First-principles data

Within PET-OMat-S (machine-learned potential), orthorhombic WMoN2 [#25] is found to have an average volume per atom of 10 Å^3/atom. trigonal GaAlNP [#156] was studied in DFT (PBEsol), where its average volume per atom equals 15 Å^3/atom. InGa3Te4 [P3m1] (+1.5% biaxial strain in the (0001) plane) was studied in PBE+D3(BJ), where its average volume per atom equals 32 Å^3/atom. monoclinic TaPtTe4 [#10] was studied in rev-vdW-DF2, where its average volume per atom equals 28 Å^3/atom. NiAs-type CrTe [P63/mmc] was studied in CHGNet 0.3.0 (machine-learned potential), where its average volume per atom equals 23 Å^3/atom. Experiment gives it a volume of 21.31 Å³/atom (diffraction). 3R-WS2 [R3m] (-1.5% biaxial strain in the (0001) plane) was studied in PBE+D3(BJ), where its average volume per atom equals 17 Å^3/atom. In experiments on unstrained WS2 (R3m), the volume is 17.74 Å³/atom (diffraction). tetragonal BaMnSb2 [#139] (under uniaxial strain of +1.5% in the [110] direction) was studied in DFT (PBEsol), where its average volume per atom equals 29 Å^3/atom. Measurements on unstrained BaMnSb2 (I4/mmm) find a volume of 31.22 Å³/atom (diffraction). cubic Ag (silver) [#225] was studied in AM05, where its average volume per atom equals 17 Å^3/atom. As measured, it has a volume of 16.87 Å³/atom (diffraction). Within PET-OMat-S (machine-learned potential), monoclinic VNbO4 [#7] is found to have an average volume per atom of 12 Å^3/atom. monoclinic MgCd2CoO4 [#8] (under uniaxial strain of -4.5% in the [001] direction) was studied in DFT (r2SCAN), where its average volume per atom equals 14 Å^3/atom. Within DFT-LDA, rhombohedral Sc2InGa2N5 [#166] (+2.25% biaxial strain parallel to (0001)) is found to have an average volume per atom of 11 Å^3/atom. hexagonal AlSn [#187] was studied in DFT (PBE), where its average volume per atom equals 25 Å^3/atom. Within EAM (force field), WPb2 [P6222] (+1% biaxial strain in the (0001) plane) is found to have an average volume per atom of 26 Å^3/atom. Within DFT (PBEsol), tetragonal V2MoO6 [#136] is found to have an average volume per atom of 10 Å^3/atom. LiBaLaTeO6 [F-43m] was studied in PET-OMAD-S (machine-learned potential), where its average volume per atom equals 13 Å^3/atom. Within DFT-LDA, orthorhombic Ag5CoSn2 [#25] is found to have an average volume per atom of 17 Å^3/atom.